MgBe$_{5}$S$_{2}$Te$_{4}$ (space group P3m1, No. 156), under uniaxial strain of -1.5% in the [0001] direction by HSE06 -> lowest zone-centre optic mode frequency (negative when imaginary) 30.77 cm-1
2H-MoTe$_{2}$ (space group P6$_{3}$/mmc, No. 194), under uniaxial strain of -1% in the [11-20] direction by r2SCAN+rVV10 (remark: doubtful: the differences between the cells may be largely numerical noise or rounding) -> c-axis κ$_{lat}$ at 300 K 2.351 W/m·K; vs experiment: unstrained MoTe2 (P63/mmc): thermal conductivity = 2.5 W/(m K) (single crystal, along c, 300 K, TDTR)
RbSnAs (space group P3m1) by MS2 -> E$_{form}$ -0.39 eV/atom
MoPd$_{8}$ intermetallic (space group I4/mmm, No. 139) by rVV10 -> calculated band gap 0.00 eV